Calculated properties

Formula, Space group, Case, Functional, Remark, Result, experimental value
NbReS2Te2, Imm2, "(110) surface, 5.1 Å film", HSE06, doubtful: it includes the strain energy of another functional's geometry, E_surf 0.46 J/m2, -
SnPtSe4, P-3m1, "neutral Se-on-Pt antisite, 24-atom cell, from the pure elements", rev-vdW-DF2, -, energy of formation 1.59 eV, -
HfTaNi6, "P-6m2, #187", "Pt(Ni) defect (site 1 of 2), 1 of 18 replaced", r2SCAN, -, ΔE_sub -0.76 eV, -
Hf2TiCu4Si4, "C2/m, #12", "neutral Cu(Si) defect (next to 2 Cu, 4 Hf, 1 Si and 2 Ti), 33 atoms per supercell, pure elements as reference", PET-OMat-S (machine-learned potential), -, energy of formation 1.36 eV, -
Rh4Pt5, -, "thin film exposing the (110) face, parent-cubic {100} orientation, thickness of about 12 Å, with replacement of the outermost platinum by palladium", PBEsol, -, density of electronic states g(E) within roughly 0.2 eV on either side of the Fermi level 1.952 states/eV per atom, -
TiAgIn, "P6_3/mmc, #194", "(11-20) surface plane, 9.3 Å thick layer", r2SCAN, -, E_surf 1.19 J/m2, -
Cu2ZnI4, P-42m, "Ga substituting for Zn, 1 in 4", PBEsol, -, total spin magnetic moment of the cell 0.926 Bohr magnetons; maximum site-projected spin moment 0.211 Bohr magnetons, -
SnGe3, R3m, "neutral Ge vacancy (site 4 of 6), 32-atom cell", HSE06, -, density of electronic states g(E) within roughly 0.4 eV on either side of the Fermi level 0.133 states/eV per atom, -
Si5C7, "Pm, #6", -, GFN1-xTB (tight binding), -, calculated maximum bandgap in the neighbourhood of the Fermi energy 0.974 eV; calculated E_LUMO − E_HOMO 0.974 eV, -
LaAl3O6, "C2/c, #15", "(001) surface plane, 10.9 Å thick layer", PBEsol+D3(BJ), -, conduction band minimum below the vacuum level 2.17 eV, -
Cs2PdAuO4, "Amm2, #38", -, PBEsol, -, calculated band-gap energy 0.00 eV, -
fluorite-type PtAl2, Fm-3m, "V substituting for Pt, 1 in 8", r2SCAN+SOC, -, density of electronic states g(E) within roughly 0.4 eV on either side of the Fermi level 0.394 states/eV per atom; total spin magnetic moment of the cell 4.365 Bohr magnetons; maximum site-projected spin moment 2.861 Bohr magnetons; maximum absolute local orbital moment 0.022 Bohr magnetons, -
BaZrN2, "P4/nmm, #129", "(100) surface plane, 6.2 Å thick layer", PBEsol, -, conduction band minimum below the vacuum level 1.54 eV, -
HfIr2In, "I4/mmm, #139", "neutral Ir(Hf) defect, 32 atoms per supercell", r2SCAN, -, density of electronic states g(E) within roughly 0.4 eV on either side of the Fermi level 0.263 states/eV per atom, -
Zr2FeIn, "P4/mmm, #123", "(110) surface plane, 8.9 Å thick layer", r2SCAN, -, calculated band-gap energy 0.00 eV, -
TlGeF2Br, "P2_1/m, #11", "isolated sheet, 1-layer", HISS+SOC, doubtful: the cell may not be fully relaxed, calculated band-gap energy 4.04 eV, -
PdNiAuIn2, "P3m1, #156", "(11-20) surface plane, 4.3 Å thick layer", vdW-DF-C09, -, work function 4.36 eV, -
MgZn2S3, "Cmc2_1, #36", -, HSE06, -, unit-cell parameter a 11.70 Å; b 6.755 Å; unit-cell parameter c 6.339 Å; crystallographic density D_x 3.331 g/cc; average nearest-neighbor distance 2.368 Å; shortest interatomic distance 2.351 Å, -
TaWS2Se2, "R3m, #160", "As(S) defect (next to 3 W), 25% As doping", r2SCAN+D3(BJ), -, unit-cell parameter a 3.333 Å; unit-cell parameter c 37.55 Å; mean dopant-site bond length (CN = 3) 2.516 Å; atomic volume change ΔΩ/Ω_0 0.956 %, -
GaAlS2Se, Cm, "(010) surface, 9.3 Å film", WC, "doubtful: the cells may differ in a second way, such as a distortion that only some of them made, so their differences needn't come from the stated change", conduction band minimum below the vacuum level 3.59 eV, -
Ga5P4Sb, "Cm, #8", "neutral v(P) defect (site 3 of 4), 30 atoms per supercell, pure elements as reference", PET-OMAD-S (machine-learned potential), -, energy of formation 3.16 eV, -
Nb2Ru, "I4/mmm, #139", "(001) surface plane, 19.1 Å thick layer", PBEsol, -, density of electronic states g(E) within roughly 0.2 eV on either side of the Fermi level 1.284 states/eV per atom, -
Ag2B2SSe3, "C2, #5", "Te(Se) defect (site 1 of 2), 1 of 12 replaced", HSE06, -, calculated maximum bandgap in the neighbourhood of the Fermi energy 2.445 eV; calculated E_LUMO − E_HOMO 2.445 eV, -
La2CoPtGe4, "Amm2, #38", "(110) surface plane, 7.6 Å thick layer", PBEsol, -, work function 3.80 eV, -
RbCu2I3, "Pnma, #62", "(100) surface plane, 13.9 Å thick layer", HSE06, -, conduction band minimum below the vacuum level 1.88 eV, -
FeRhNi2, "I4/mmm, #139", -, PET-OMat-S (machine-learned potential), -, B_0 161 GPa, -
Ba2MgGa3Al4, "P-4m2, #115", "neutral v(Al) defect (site 2 of 3), 30 atoms per supercell", r2SCAN+SOC, -, density of electronic states g(E) within roughly 0.4 eV on either side of the Fermi level 0.284 states/eV per atom, -
Y2RhAl4Ge2, "I4/mmm, #139", "(101) surface plane, 8.1 Å thick layer", HISS, doubtful: it includes the strain energy of another functional's geometry, E_surf 1.52 J/m2, -
SrSc4Ni5, "P4/mmm, #123", "(110) surface plane, 4.5 Å thick layer", r2SCAN, -, calculated band-gap energy 0.00 eV, -
MgZr3N, Pmmm, "S substituting for N, 1 in 6", r2SCAN, doubtful, ΔE_sub 1.44 eV, -
TiTe2, R-3m, "sheet, 4 layers", r2SCAN+D3(BJ), -, work function 4.96 eV, "TiTe2 (1T-CdI2 type, P-3m1): work function 5.5 eV ((001) face, very-low-energy electron diffraction)"
Ba3Sr3Sn2PbGe3, "C2, #5", -, PET-OMAD-S (machine-learned potential), -, B_0 30 GPa, -